Calculated properties

- Sc₂CuAl₃ [No. 156]: PET-OMAD-S (machine-learned potential) shear modulus (Hill average) 55.78 GPa, Young's modulus (Hill average) 136.2 GPa, elastic constant C11 172.7 GPa, elastic constant C12 56.88 GPa, elastic constant C13 50.11 GPa, elastic constant C33 99.61 GPa
- fcc zirconium: HSE volume 23.4 Å³/atom; vs measured: Zr (Im-3m): volume 23.72 Å³/atom (diffraction)
- K₄Sn₄As₂BiSb [No. 107]: DFT-LDA (remark: doubtful: it includes the strain energy of another functional's geometry) formation energy -0.21 eV/atom
- BaVO₂H [No. 123], in the SrVO₂H lattice: GAM theoretical band gap 0.00 eV
- Sn₇Ge₄Pb [No. 156]: DFT-LDA theoretical band gap 0.00 eV
- Sc2AsTe [P63/mmc]: HSE12 volume 22.5 Å³/atom
- Rh3CuAl4 [Pmmm]: PET-OMat-S (machine-learned potential) formation energy -0.85 eV/atom
- Cr₅Co [No. 65]: MACE-MPA-0 (machine-learned potential) (remark: not the ground state; without LO-TO splitting) highest zone-center phonon frequency 245 cm-1